Simulation summary

| crystal | space group | system | functional | remark | ΔEf [eV per atom] | lab value |
|---|---|---|---|---|---|---|
| As4 Cd2 Ge1 Pb1 | I-4 | - | DFT-PBEsol | - | 0.0 | - |
| Al2SbBr | Cm | - | MACE-MPA-0 (machine-learned potential) | doubtful: it includes the strain energy of another functional's geometry | -0.2 | - |
| CrB-type HfAl | - | - | DFT-r2SCAN | - | -0.5 | formation enthalpy -79.79 kJ/mol (direct synthesis calorimetry) |
| Se8 Sn1 Ta1 W2 | Pmm2 | - | PBE+D3(BJ) | - | -0.4 | - |
| C1 O4 Si1 | P21 | - | DFT-PBEsol | - | -1.9 | - |
| Cu2 In1 O4 Sc1 | P2/m | - | revTPSS | doubtful: it includes the strain energy of another functional's geometry | -1.7 | - |
| Mn1 Ni2 Tl1 | Fm-3m | - | DFT-PBEsol | doubtful: it includes the strain energy of another functional's geometry | 0.2 | - |
| Hf1 O7 Sc2 Zr1 | Cmc21 | - | DFT (LDA) | doubtful: it includes the strain energy of another functional's geometry | -3.7 | - |
| ordered Al0.5In0.5N | Cm | - | DFT-PBE | doubtful: it includes the strain energy of another functional's geometry | -0.3 | - |
| S2 Se1 Sn3 | C2/m | C2/m ordering | DFT-PBEsol | - | -0.5 | - |
| Ge1 Hg1 O3 | R32 | - | SevenNet-l3i5 (machine-learned potential) | - | -0.9 | - |
| KNa2LiO2 | I4mm | - | DFT-r2SCAN | - | -1.4 | - |